DFT-PBEsol run on zinc-blende InP (space group F-43m), at 1 GPa finished: average volume per atom = 25.0 Å3/atom [lab value: InP (F-43m) at ambient pressure: volume = 25.27 Å³/atom (diffraction)]
DFT (LDA) run on MgZn2O3 (space group #139), -0.75% strain applied along the [001] axis finished: average volume per atom = 9.3 Å3/atom
DFT-PBEsol run on delta′-NbN (space group P63/mmc), at 8 GPa finished: average volume per atom = 10.2 Å3/atom [lab value: NbN (P63/mmc) at ambient pressure: volume = 10.55 Å³/atom (diffraction)]
DFT (LDA) run on BaCd2Sb2 (space group #164) finished: average volume per atom = 30.3 Å3/atom